1. cubic CuSe2 [Pa-3, cubic], Co_Cu, substitution level 1/8: DFT (r2SCAN) N(E) within ~0.4 eV of EF 0.519 states/eV per atom
2. orthorhombic RuCoNiPt2Al5 [Amm2, orthorhombic]: DFT (PBEsol) N(E) within ~0.4 eV of EF 0.392 states/eV per atom, spin polarization near the Fermi level -4.91 %, maximum site-projected spin moment 0.748 Bohr magnetons
3. cubic Ru2FeSn [Fm-3m, cubic]: DFT (PBEsol) N(E) within ~0.4 eV of EF 0.762 states/eV per atom, spin polarization near the Fermi level 33.58 %, maximum site-projected spin moment 3.032 Bohr magnetons; vs measured: ordered moment 3.16 μB (for Fe, 15 K, neutron powder diffraction)
4. hexagonal Li2CuP [P6_3/mmc, hexagonal], Mg_Li, substitution level 1/16: DFT (PBEsol) N(E) within ~0.4 eV of EF 0.086 states/eV per atom
5. WTiRu2O8 [Cmm2], F substituting for O (site 1 of 4), 3.12% F: DFT (r2SCAN) (remark: doubtful: the average over energy may be far from the value at the Fermi level itself, and can even change the other way) N(E) within ~0.4 eV of EF 0.358 states/eV per atom
6. tetragonal SrPd2Ge2 [I4/mmm, tetragonal]: DFT (PBEsol) N(E) within ~0.4 eV of EF 0.532 states/eV per atom
7. tetragonal SrNi2As2 [I4/mmm, tetragonal], V_As^{0}, +3% biaxial epitaxial strain on (001) (ordered-phase indexing), 25-atom simulation cell: DFT (PBE) N(E) within ~0.4 eV of EF 0.575 states/eV per atom
8. cubic LiRuGa2 [Fm-3m, cubic], Zn_Li, substitution level 1/8: DFT (PBE) N(E) within ~0.4 eV of EF 0.407 states/eV per atom
9. orthorhombic RuNiSnSi [Pmn2_1, orthorhombic]: DFT (r2SCAN) N(E) within ~0.4 eV of EF 0.409 states/eV per atom
10. tetragonal Ti3CrN4 [P4/mmm, tetragonal]: WC N(E) within ~0.4 eV of EF 0.440 states/eV per atom, spin polarization near the Fermi level 10.79 %, maximum site-projected spin moment 2.090 Bohr magnetons
11. trigonal W3MoB8 [P3m1, trigonal]: DFT (PBEsol) (remark: doubtful: the average over energy may be far from the value at the Fermi level itself, and can even change the other way) N(E) within ~0.4 eV of EF 0.273 states/eV per atom
12. RhPtO4 [Cmmm]: SCAN N(E) within ~0.4 eV of EF 0.502 states/eV per atom
13. trigonal HfMoCN [P3m1, trigonal], Sn_Hf, substitution level 1/9: DFT (PBEsol) (remark: doubtful: the average over energy may be far from the value at the Fermi level itself, and can even change the other way) N(E) within ~0.4 eV of EF 0.363 states/eV per atom
14. Hf3ZrTi2C3N3 [P31m]: rVV10 N(E) within ~0.4 eV of EF 0.350 states/eV per atom
15. MoN [P63/mmc], P substituting for N, 1 in 16: DFT (r2SCAN) N(E) within ~0.4 eV of EF 0.409 states/eV per atom
16. hexagonal TaMoSe4 [P-6m2, hexagonal], Nb_Ta, substitution level 1/4: rev-vdW-DF2 N(E) within ~0.4 eV of EF 0.371 states/eV per atom
17. LaYRh6B2 [P4/mmm]: r2SCAN+rVV10 (remark: doubtful) N(E) within ~0.4 eV of EF 0.531 states/eV per atom
18. hexagonal AlCu [P-6m2, hexagonal]: optB88-vdW (remark: doubtful) N(E) within ~0.4 eV of EF 0.229 states/eV per atom
19. hexagonal Sc2SeTe2 [P-6m2, hexagonal]: DFT (LDA) (remark: doubtful) N(E) within ~0.4 eV of EF 0.129 states/eV per atom
20. Ta6NbC7 [Immm], Hf substituting for Ta (site 3 of 3), 16.7% Hf: r2SCAN+rVV10 N(E) within ~0.4 eV of EF 0.292 states/eV per atom
21. L12 PtAu3 [Pm-3m, cubic]: DFT (PBEsol) (remark: doubtful) N(E) within ~0.4 eV of EF 0.443 states/eV per atom
22. tetragonal Li2Mg [I4/mmm, tetragonal]: DFT (PBE) N(E) within ~0.4 eV of EF 0.480 states/eV per atom, isotropically averaged Drude plasma energy 6.919 eV, unscreened plasma energy in the basal plane 7.070 eV, intraband plasma frequency ωp (E ∥ c) 6.608 eV, bulk resistivity × MFP, directional mean 9.223 10⁻¹⁶ Ω m², (ρλ)_ab 8.854 10⁻¹⁶ Ω m²
23. hexagonal TaWSe4 [P-6m2, hexagonal], P_Se (next to 3 W), substitution level 1/16: PBE+D3(BJ) N(E) within ~0.4 eV of EF 0.472 states/eV per atom
24. orthorhombic OsB2 [Pmmn], Fe substituting for Os, 1 in 8: DFT (PBE) N(E) within ~0.4 eV of EF 0.259 states/eV per atom